Computed values

monoclinic NaFeSe2 (space group C2/c)
functional: r2SCAN meta-GGA
ΔHf: -0.8 eV/atom

triclinic Na2Fe3O6 (space group P-1)
functional: r2SCAN meta-GGA
density ρ: 4.11 g/cm^3
energy relative to competing phases: 46 meV atom⁻¹
cohesive energy: 4.68 eV/atom

tetragonal GdTcO4Br2 (space group I-4m2)
functional: r2SCAN+rVV10
net spin moment: 0.0 μB per atom

Sr2NiO2Cl2 (space group I4/mmm)
functional: r2SCAN meta-GGA
net spin moment: 0.0 μB per atom

orthorhombic RbAg2F5 (space group Cmmm)
functional: r2SCAN meta-GGA
maximum atomic magnetic moment μ_max: 0.40 μ_B
saturation magnetization: 0.00 T
magnetic energy difference ΔE = E_other − EFM (lowest-energy other order): -54 meV per magnetic atom

cubic Th3Ni3Sn4 (space group I-43d)
functional: r2SCAN meta-GGA
net spin moment: 0.0 μB per atom

monoclinic Ca2RhPd2B (space group C2/m)
functional: a learned potential, on a structure that the potential relaxed and DFT didn't
equilibrium volume V0 from ML force field relaxation only (no DFT relaxation): 16.12 A^3/atom
energy of formation ΔEf from a machine-learned interatomic potential at the geometry optimized with that potential rather than DFT: -0.357 eV/atom
ML-potential decomposition energy (negative if stable, structure relaxed by the potential and not by DFT): 281 meV atom⁻¹

CuW3Te2I3 (space group P-1), no spin
functional: r2SCAN+rVV10
cell volume per atom: 28 A^3/atom

hexagonal NbMn6Ga2Ge4 (space group P6/mmm)
functional: DFT (PBE)
maximum atomic magnetic moment μ_max: 2.07 μ_B
saturation magnetization: 0.74 T
magnitude of the spin polarisation of the Fermi-level density of states: 43 %
magnetic energy difference ΔE = E_other − EFM (lowest-energy other order): 13 meV per magnetic atom

orthorhombic KWF7 (space group Fmm2)
functional: HSE06 hybrid DFT
calculated energy gap: 5.4 eV

RbMg2AlSe4 (space group I-42m)
functional: r2SCAN meta-GGA
cell volume per atom: 27 A^3/atom

Hf2(CN2)N2 (space group P-3m1)
functional: r2SCAN+rVV10
calculated smallest direct band-gap energy Eg,dir: 3.09 eV

HfSe2 (space group P63mc)
functional: DFT (PBE)
calculated smallest direct band-gap energy Eg,dir: 1.48 eV
observed: HfSe2 (1T, P-3m1): smallest direct gap = 2.02 eV (reflectivity)

monoclinic ferric phosphate (space group C2/c)
functional: r2SCAN+U
maximum atomic magnetic moment μ_max: 3.90 μ_B
saturation magnetization: 0.00 T
magnetic energy difference ΔE = E_other − EFM (lowest-energy other order): -24 meV per magnetic atom
observed: FePO4 (Pnma): ordered moment = 4.15 μB (for Fe, at 2 K, by neutron diffraction, on a powder)

Tl4(OCN)Cl3 (space group Cm)
functional: r2SCAN meta-GGA
ΔHf: -0.9 eV/atom

orthorhombic AcOsO4 (space group Cmc21)
functional: r2SCAN meta-GGA
ΔHf: -2.3 eV/atom